Within PET-OMat-S (machine-learned potential), Ge3Si2C3 (P3m1) is found to have a V/N of 13.8 Å3/atom. Within PBE, rhombohedral Al2Ga2InSb5 (#160) is found to have a V/N of 31.4 Å3/atom. M'-type TaYO4 was studied in PBE, where its V/N equals 12.6 Å3/atom. When it is measured, the volume is 12.25 Å³/atom (diffraction). RuRh3 (Pm-3m) was studied in r2SCAN, where its V/N equals 13.7 Å3/atom. L1₁-ordered CuPt was studied in PBE, where its V/N equals 14.0 Å3/atom. orthorhombic GeSiO4 (#65) was studied in rigid-ion Morse (force field), where its V/N equals 8.9 Å3/atom. monoclinic ScLi (#12) was studied in PBEsol, where its V/N equals 20.7 Å3/atom. defect chalcopyrite In2ZnTe4 was studied in SevenNet-l3i5 (machine-learned potential), where its V/N equals 35.0 Å3/atom.